Computed values

[PBEsol] Li2AgSn (No. 225): density of states within about 0.2 eV of the Fermi level = 0.285 states/eV per atom, mean Fermi velocity = 10.80 10⁵ m/s
[PBE+D2] Te (No. 12): volume = 31.2 Å³/atom; vs lab value: Te (P3121): volume = 33.99 Å³/atom (diffraction)